Calculated properties

| crystal | symmetry | system | method | remark | top optical phonon [cm-1] | measured |
|---|---|---|---|---|---|---|
| SnSb | P4/mmm | -0.75% uniaxial strain along [110] | WC | without LO-TO splitting | 119 | - |
| Al4CoNiIr2 | No. 65 | - | SevenNet-0 (machine-learned potential) | without LO-TO splitting | 376 | - |
| 3R-InCuO2 | - | +2.25% equibiaxial strain in (11-20) | DFT (PBE) | without LO-TO splitting | 584 | unstrained InCuO2 (3-layer polytype, R-3m): highest zone-centre phonon 678 cm⁻¹ (powder, Raman) |
| In6P4SbAs | No. 8 | - | PET-OMAD-S+D3(BJ) (machine-learned potential) | without LO-TO splitting | 339 | - |
| α-Ti | - | +1% equibiaxial strain in (0001) | r2SCAN meta-GGA | without LO-TO splitting | 180 | - |
| TaVO4 | No. 115 | - | PET-OMat-S (machine-learned potential) | without LO-TO splitting | 679 | - |
| 2H-SnS2 | No. 164 | [1-100] axis strained uniaxially by -2.4% | PBE+D3(BJ) | without LO-TO splitting | 340 | unstrained SnS2 (P-3m1): highest zone-centre phonon 339 cm⁻¹ (single crystal, room-temperature far-infrared reflectivity) |
| ZrSiC2 | No. 160 | +2.4% equibiaxial strain in (0001) | DFT (PBEsol) | without LO-TO splitting | 753 | - |